At the r2SCAN+D3(BJ) level, Mo2Se3Te [Imm2] (-1.5% biaxial strain in the (010) plane) shows a V/N of 21 Å³ per atom.
According to GGA-PBE, CuNiF4 [Cmmm] (-3% uniaxial strain along [100]) (remark: doubtful) has a V/N of 12 Å³ per atom.
According to PET-MAD-S 1.6 (machine-learned potential), LaAu3SiAl [P2/m] (-4.5% uniaxial strain along [100]) has a V/N of 19 Å³ per atom.
According to GFN1-xTB (tight binding), silicon carbide [R-3m] has a V/N of 12 Å³ per atom. As measured, SiC (R3m) has a volume of 10.35 Å³/atom (diffraction).